{"formula": "Pca2₁ ZrO2 with Ge on 3.12% and Ti on 3.12% of the cation sites", "case": "zero stress, one Zr30GeTiO64 special quasirandom structure (SQS)", "xc": "r2SCAN+rVV10", "remark": "not checked against measurements", "lattice constant a [Å]": 5.283, "lattice constant b [Å]": 5.043, "lattice constant c [Å]": 5.069}
{"formula": "polar orthorhombic (Pca21) HfO2 with Be on 3.12% of the cation sites and compensating vacancies on 1.56% of the O sites", "case": "(001) growth plane, 0% biaxial strain, disorder represented by a single quasi-random Hf31BeO63 supercell", "xc": "DFT (PBEsol)", "remark": "not checked against measurements", "lattice constant a [Å]": 5.229, "lattice constant b [Å]": 5.033, "lattice constant c [Å]": 5.033}
{"formula": "In5Bi3", "sg": "I4/mcm, tetragonal", "xc": "DFT (r2SCAN)", "remark": "without dispersion, so weakly bound layers or chains may lie too far apart", "lattice constant a [Å]": 8.443, "lattice constant c [Å]": 12.962, "expt.": "a = 8.544, c = 12.68 Å (X-ray powder diffraction)"}
{"formula": "Zn/Si co-doped zinc-blende AlN (12.5% Zn and 12.5% Si, as fractions of cation sites)", "case": "zero stress, one Al36Zn6Si6N48 special quasirandom structure (SQS)", "xc": "r2SCAN+rVV10", "remark": "not checked against measurements", "lattice constant a [Å]": 4.362}
{"formula": "TiO2 anatase", "case": "C2/c phase under -3% (112) epitaxial strain, crystallographic axes of ideal anatase chosen so that a ≤ b", "xc": "DFT (PBEsol)", "remark": "not checked against measurements", "lattice constant a [Å]": 3.754, "lattice constant b [Å]": 3.754, "lattice constant c [Å]": 9.413, "volume per formula unit [Å³]": 33.06, "largest deviation of a cell angle from 90° [degrees]": 2.9}
{"formula": "perovskite-type NdInO3", "case": "Pnma, cell relaxed at zero pressure, pseudocubic frame with a ≤ b ≤ c", "xc": "DFT-LDA", "remark": "this method missed its lab check", "lattice constant a [Å]": 4.026, "lattice constant b [Å]": 4.049, "lattice constant c [Å]": 4.049, "volume per formula unit [Å³]": 65.90}
{"formula": "polar orthorhombic (Pca21) HfO2 with Ba on 3.12% of the cation sites and compensating vacancies on 1.56% of the O sites", "case": "(001) film at -1% biaxial strain, one quasi-random Hf31BaO63 cell", "xc": "DFT-LDA", "remark": "not checked against measurements", "lattice constant a [Å]": 5.150, "lattice constant b [Å]": 4.929, "lattice constant c [Å]": 5.058}
{"formula": "Heusler LuPd2In", "xc": "RPBE", "lattice constant a [Å]": 6.798, "expt.": "a = 6.635 Å (powder X-ray diffraction)"}
{"formula": "Ti2AlC MAX phase", "xc": "RPBE", "lattice constant a [Å]": 3.0856, "lattice constant c [Å]": 13.8438, "expt.": "a = 3.04 Å (Cr2AlC type)"}
{"formula": "AlB2", "sg": "P6/mmm, hexagonal", "xc": "DFT (PBEsol)", "lattice constant a [Å]": 2.997, "lattice constant c [Å]": 3.265, "expt.": "a = 3.009, c = 3.262 Å (AlB2 type)"}
{"formula": "Mg/Hf co-doped zinc-blende Al0.67Sc0.33N (2.08% Mg and 2.08% Hf, as fractions of cation sites)", "case": "zero stress, one Al30Sc16HfMgN48 special quasirandom structure (SQS)", "xc": "DFT (r2SCAN)", "remark": "not checked against measurements", "lattice constant a [Å]": 4.556}
{"formula": "wurtzite ZnO containing 8.33 at.% magnesium relative to total cations", "case": "zero stress, one Zn44Mg4O48 special quasirandom structure (SQS)", "xc": "DFT-LDA", "remark": "not checked against measurements", "lattice constant a [Å]": 3.191, "lattice constant c [Å]": 5.147}
{"formula": "polar orthorhombic (Pca21) HfO2 with Sm on 6.25% of the cation sites and compensating vacancies on 1.56% of the O sites", "case": "stress-free, one quasi-random Hf30Sm2O63 cell", "xc": "DFT-LDA", "remark": "not checked against measurements", "lattice constant a [Å]": 5.203, "lattice constant b [Å]": 4.998, "lattice constant c [Å]": 5.032}
{"formula": "wurtzite GaN containing 16.7 at.% lutetium relative to total cations", "case": "(0001) growth plane, -2% biaxial strain, disorder represented by a single quasi-random Ga40Lu8N48 supercell", "xc": "DFT-LDA", "remark": "not checked against measurements", "lattice constant a [Å]": 3.173, "lattice constant c [Å]": 5.272}
{"formula": "(Ca, Zr)-codoped w-Al0.75Sc0.25N with Ca on 2.08% and Zr on 2.08% of cation sites", "case": "zero stress, one Al34Sc12ZrCaN48 special quasirandom structure (SQS)", "xc": "DFT (PBEsol)", "remark": "not checked against measurements", "lattice constant a [Å]": 3.250, "lattice constant c [Å]": 5.010}
{"formula": "wurtzite GaN containing 8.33 at.% yttrium relative to total cations", "case": "(0001) growth plane, +1% biaxial strain, disorder represented by a single quasi-random Ga44Y4N48 supercell", "xc": "DFT (r2SCAN)", "remark": "not checked against measurements", "lattice constant a [Å]": 3.271, "lattice constant c [Å]": 5.188}
{"formula": "GaN with 41.7% cation-site Lu doping in the layered-hexagonal (h-BN-type) phase, layers held planar", "case": "zero stress, one Ga28Lu20N48 special quasirandom structure (SQS)", "xc": "DFT (PBEsol)", "remark": "not checked against measurements", "lattice constant a [Å]": 3.574, "lattice constant c [Å]": 4.656}
{"formula": "Ruddlesden-Popper Sr3Ti2O7 with 2 Ba for Sr in 2 formula units", "case": "lowest arrangement found, stress-free, space group I4/mmm, the ideal Ruddlesden-Popper cell's axes a ≤ b", "xc": "r2SCAN+rVV10", "remark": "not checked against measurements", "lattice constant a [Å]": 3.932, "lattice constant b [Å]": 3.932, "lattice constant c [Å]": 20.473, "volume per formula unit [Å³]": 158.29, "mean bond angle at the anions that join octahedra [degrees]": 179.6}
{"formula": "polar orthorhombic (Pca21) Hf0.5Zr0.5O2 with Ti on 6.25% of the cation sites", "case": "(001) film at -1% biaxial strain, one quasi-random Hf15Zr15Ti2O64 cell", "xc": "DFT-LDA", "remark": "not checked against measurements", "lattice constant a [Å]": 5.134, "lattice constant b [Å]": 4.926, "lattice constant c [Å]": 5.033}
{"formula": "HfRuSb", "sg": "F-43m", "xc": "RPBE", "lattice constant a [Å]": 6.361}
{"formula": "BaAg5", "sg": "P6/mmm, hexagonal", "xc": "DFT (PBEsol)", "lattice constant a [Å]": 5.7503, "lattice constant c [Å]": 4.5452, "expt.": "a = 5.72 Å (hP6)"}
{"formula": "rocksalt-structured AlN with 8.33% of its cation sites taken by Mg and 4.17% by Ta", "case": "zero stress, one Al42Mg4Ta2N48 special quasirandom structure (SQS)", "xc": "DFT (r2SCAN)", "remark": "not checked against measurements", "lattice constant a [Å]": 4.087}
{"formula": "wurtzite AlN with Ti on 8.33% of the cation sites and C on 8.33% of the anion sites", "case": "zero stress, one Al44Ti4C4N44 special quasirandom structure (SQS)", "xc": "r2SCAN+rVV10", "remark": "not checked against measurements", "lattice constant a [Å]": 3.138, "lattice constant c [Å]": 4.976}
{"formula": "wurtzite AlN with Ca on 8.33% of the cation sites and Si on 8.33% of the cation sites", "case": "(0001) film at -1% biaxial strain, one quasi-random Al40Ca4Si4N48 cell", "xc": "r2SCAN+rVV10", "remark": "not checked against measurements", "lattice constant a [Å]": 3.109, "lattice constant c [Å]": 5.067}